Simulation summary

Calculations on InGa2Te2Se [Cm] (-3% biaxial strain in the (001) plane) with r²SCAN+D3(BJ) yield a mean atomic volume of 30.2 Å3/atom. Calculations on L21 TiFe2Ga with PET-OMat-S (machine-learned potential) yield a highest Γ-point phonon frequency of the simulation cell of 282.3 1/cm. With DFT-PBEsol, we obtain for ScPO4 [P21/c] (remark: doubtful) a CBM effective mass of 1.39 m_0. With DFT-r2SCAN, we obtain for MoPtNi2 [I4/mmm] an out-of-plane (c-axis) ρλ product of 25.51 10⁻¹⁶ Ω m². Calculations on CsAgC2 [P4/mmm] with PET-OMat-S (machine-learned potential) yield a mean atomic volume of 31.9 Å3/atom. When AgAlSe2 (I-42d) is measured, the volume is 23.83 Å³/atom (diffraction). With rMS-RPBEl, we obtain for chalcopyrite AgAlSe2 [I-42d] a mean atomic volume of 25.1 Å3/atom. Calculations on sphalerite-type CdSe (-3% uniaxial strain along [111]) with SevenNet-0 (machine-learned potential) yield a ΔE vs. the undeformed cell of 3.942 meV atom⁻¹ and a σ (uniaxial, tension positive) of -1.355 GPa. With PET-OMAD-S+D3(BJ) (machine-learned potential), we obtain for Sc2InYN4 [P4mm] a GH of 128.3 GPa, a Young's modulus (Voigt–Reuss–Hill average) of 314.8 GPa, an elastic constant C11 of 385.7 GPa, an elastic constant C12 of 91.24 GPa, an elastic constant C13 of 108.6 GPa and an elastic constant C33 of 341.0 GPa. Calculations on ordered Sn0.5Ge0.5 [R-3m] (at 2 GPa) with DFT-PBEsol yield a N(E) within ~0.2 eV of EF of 0.176 states/eV per atom and an average vF of 5.152 10⁵ m/s. Calculations on BaLuO6I [P312] with DFT-r2SCAN yield a mean atomic volume of 16.5 Å3/atom. As measured, MgSiO3 (perovskite, Pnma) has a shear modulus of 184.2 GPa (298 K, Voigt-Reuss-Hill average). As measured, MgSiO3 (phase not stated) has a Young's modulus of 90 GPa (ceramic). With rigid-ion Morse (force field), we obtain for MgSiO3 [R3c] a GH of 93.40 GPa, a Young's modulus (Voigt–Reuss–Hill average) of 243.8 GPa, an elastic constant C11 of 423.3 GPa, an elastic constant C12 of 174.6 GPa, an elastic constant C13 of 97.68 GPa and an elastic constant C33 of 324.2 GPa. Calculations on ScZr4Tl [Cmmm] with DFT-PBEsol yield a N(E) within ~0.2 eV of EF of 1.105 states/eV per atom, a GH of 32.47 GPa, a Young's modulus (Voigt–Reuss–Hill average) of 86.72 GPa, a VRH Poisson's ratio of 0.336, an aggregate compressional wave velocity VP of 4.129 km s⁻¹ and a vt (polycrystal) of 2.055 km s⁻¹. As measured, unstrained SrTa2O6 (phase not stated) has a static permittivity of 110. With DFT-PBEsol, we obtain for SrTa2O6 [C2/m] (+3.6% shear strain between [100] and [010]) an εs of 13.0. With DFT (LDA), we obtain for CrPt5 [P-62m] (remark: not the ground state) a N(E) within ~0.2 eV of EF of 1.445 states/eV per atom, a spin polarisation near the Fermi level of 48.27 % and a maximum spin magnetic moment on a single atom of 2.039 μ_B. With HSEsol, we obtain for AgSn2 [Fm-3m] (+1.6% biaxial strain in the (111) plane, other dimensions held) a ΔE vs. the undeformed cell of 5.022 meV atom⁻¹ and a mean biaxial stress (tension positive) of 2.013 GPa. Calculations on Ag2Pb2S3 [C2/m] with DFT-PBEsol yield a computed smallest direct gap of 0.747 eV. With DFT-r2SCAN, we obtain for HfZrN2O [I4mm] (+1.5% uniaxial strain along [110], other dimensions held) a nearest-neighbor distance averaged over all atoms of 2.031 Å, a d_min(Hf–first shell) of 1.942 Å and a maximum first-shell bond length around hafnium of 2.150 Å. Calculations on NbSiC2 [R3m] with PBEsol+DMFT yield a computed band gap of 0.00 eV. With TASK, we obtain for YGaF6 [Fm-3m] (+1% biaxial strain in the (001) plane) a computed smallest direct gap of 9.896 eV. With DFT-HSE06, we obtain for ordered Sc2Si0.5Ge0.5S [I-4m2] a N(E) within ~0.2 eV of EF of 0.123 states/eV per atom. Calculations on ordered MgS0.5Se0.5 [I-42d] (-1% biaxial strain in the (001) plane) with DFT-r2SCAN yield a unit-cell edge length a of 5.740 Å, a unit-cell parameter c of 11.73 Å, a density of 2.744 g/cm³, a nearest-neighbor distance averaged over all atoms of 2.478 Å, a d_min(Mg–first shell) of 2.452 Å and a maximum first-shell bond length around magnesium of 2.557 Å. Calculations on Cu2InAlTe4 [I-4] with DFT-HSE06 (remark: doubtful: it includes the strain energy of another functional's geometry) yield a formation enthalpy of -0.47 eV/atom. With DFT-PBEsol, we obtain for delafossite LaCuO2 [R-3m] (+3% uniaxial strain along [11-20]) a ΔE vs. the undeformed cell of 5.600 meV atom⁻¹ and a σ (uniaxial, tension positive) of 3.487 GPa. With DFT-PBEsol, we obtain for Cd6TiO8 [Fm-3m] a bulk modulus of 132 GPa.